DFT results

DFT-r2SCAN gives Li4BiCr3O8 (space group R-3m) a net magnetization of 0.6 μ_B/atom.

rev-vdW-DF2 predicts that PtSe₆SnV (space group P3m1) (+2% equibiaxial strain in (0001), other strain components zero) has a net magnetization of 0.1 μ_B/atom.

DFT-PBEsol gives Mo₂NbW₂ (space group Fmm2) (+1.5% equibiaxial strain in (001), other strain components zero) a computed band gap of 0.0 eV.

DFT (LDA) gives HfZrS4 (space group P-3m1) a direction-averaged hole mass mh (harmonic mean) of 0.610 mₑ.

SevenNet-0 (machine-learned potential) gives rocksalt germanium selenide a volume per atom of 23 Å3/atom. In the lab, GeSe (Pnma) shows a volume of 22.91 Å³/atom (diffraction).

DFT-PBEsol gives rutile TiO2 (space group P42/mnm) (+1% uniaxial strain along [001]) (remark: without LO-TO splitting) a highest Γ-point phonon frequency of 792 cm^-1. In experiments on unstrained TiO2 (rutile, P42/mnm), the highest zone-centre phonon is 826 cm⁻¹ (Raman).

DFT-PBE gives zincblende aluminum antimonide (ε_biax = -4.5% in the (001) plane) (remark: without LO-TO splitting) a highest Γ-point phonon frequency of 325 cm^-1. Measurements on unstrained AlSb (F-43m) find a highest zone-centre phonon of 319 cm⁻¹ (infrared reststrahlen reflectivity).

DFT-PBEsol predicts that CoSiTi (space group Pnma) ([100]–[010] shear strain: +3.6%) has a mean distance to the closest neighbouring atom of 2.351 Å, a shortest bond length from Co to its first coordination sphere of 2.253 Å and a largest Co–ligand distance in the first coordination shell of 2.321 Å.